Pd4Se7Te [#156] | PET-OMAD-S (machine-learned potential) | formation enthalpy: -0.33 eV/atom
NiPdZn2 [#123] | DFT (r2SCAN) | calculated density: 9.572 g/cm3 | average nearest-neighbor distance: 2.572 Å | unit cell dimension a: 3.936 Å | c-axis lattice parameter: 3.313 Å | average distance from the Zn site to its 12 nearest neighbors: 2.643 Å
CSi3 [#115], biaxially strained by +0.8% in the (001) plane | PET-OMat-S (machine-learned potential) | strain energy Es: 1.044 meV atom⁻¹ | mean biaxial stress (tension positive): 1.327 GPa
Ca2MgN2 [#12], biaxially strained by -1% in the (001) plane | DFT (r2SCAN) | lowest zone-center optical phonon frequency (negative if imaginary): 147.5 cm⁻¹
YAgS2 [P-3m1] | DFT-PBEsol | K0: 74 GPa
NbRh4Sc [#216] | DFT (r2SCAN) | calculated density: 9.627 g/cm3 | average nearest-neighbor distance: 2.700 Å | unit cell dimension a: 7.238 Å | average distance from the Rh site to its 6 nearest neighbors: 2.559 Å
CaN2Ta [#166] | hybrid DFT (HSE06) | formation enthalpy: -1.26 eV/atom [observed: formation enthalpy = -643.7 kJ/mol (powder, high-temperature oxide melt drop solution calorimetry)]
Al2Co6InZr3 [#71] | PET-OMat-S (machine-learned potential) | modulus of rigidity (Hill average): 77.42 GPa | Young's modulus (Voigt–Reuss–Hill average): 197.9 GPa | highest Γ-point phonon frequency of the simulation cell: 300.7 cm⁻¹ | formation energy referenced to the Fm-3m phases of ZrCo2Al and ZrCo2In: 3.733 meV atom⁻¹ | Poisson's ratio from the Hill-averaged bulk and shear moduli: 0.278 | longitudinal sound velocity vl (polycrystalline): 5.747 km s⁻¹
CuSb2 [#58] | hybrid DFT (HSE06) (remark: without LO-TO splitting) | highest Γ-point phonon frequency: 193 cm⁻¹
Al3AsP2 [#21] | DFT (r2SCAN) (remark: without LO-TO splitting) | highest Γ-point phonon frequency: 447 cm⁻¹
La4NiPt3Si4 [C2], at 1.5 GPa | DFT-PBEsol | lowest zone-center optical phonon frequency (negative if imaginary): 60.61 cm⁻¹
AuCaPdZn [#160] | WC | formation enthalpy: -0.57 eV/atom
S3Sn5Te2 [#12] | AM05 | volume: 26.6 Å³/atom
AcCsSe2 [#194], lattice parameters set to CsAcS2 values | hybrid DFT (HSE06) | calculated band gap: 3.14 eV
NiRuW2 [#25], [001] axis strained uniaxially by +2% | PET-OMat-S (machine-learned potential) (remark: without LO-TO splitting) | highest Γ-point phonon frequency: 228 cm⁻¹
Ca5O6Sr [#12], biaxially strained by -1.5% in the (001) plane | DFT (r2SCAN) | static dielectric constant: 14.5
Cu2AuBiSe4 [I-42m] | r2SCAN+rVV10 | formation enthalpy: -0.12 eV/atom
CaO3Pd [#182] | r2SCAN+D3(BJ) | static dielectric constant: 10.1
gallium antimonate [#13] | hybrid DFT (HSE06) | calculated band gap: 3.41 eV
AgInZr2 [#25] | DFT-PBEsol | K0: 109 GPa
GaNH2 [P3m1] | PBEsol on HSE06 bands+SOC (remark: doubtful) | basal-plane μp at 300 K: 23.57 cm2/V·s
AsF6NS2 [#12], at 1.5 GPa | r2SCAN+D3(BJ) (remark: doubtful) | c-axis lattice parameter: 5.121 Å | dilatation ΔV/V: -6.749 % [observed: AsF6NS2 (C2/m): a = 9.554, b = 6.597, c = 5.302 Å (single crystal, 293 K, single-crystal X-ray diffraction, on the paper's own axes)]
Br4NbOTl [#5], at 3 GPa | r2SCAN+rVV10 | largest Nb–ligand distance in the first coordination shell: 1.781 Å | dilatation ΔV/V: -9.597 %
CdS4W [#88] | hybrid DFT (HSE06) | calculated min. direct gap: 1.987 eV